cobalt silicide CoSi (Pmmn) | DFT-r2SCAN | atomic volume 11 A^3/atom
yttrium palladium aluminum oxide YPdAlO4 (I4mm) | MACE-MPA-0 (machine-learned potential) | atomic volume 14 A^3/atom
CaCu2O2 (I41/amd), -0.8% uniaxial strain along [110] | DFT (LDA) | atomic volume 12 A^3/atom
ZnTe (P6422) | DFT (LDA) | atomic volume 24 A^3/atom; vs lab value: ZnTe (F-43m): volume 28.22 Å³/atom (diffraction)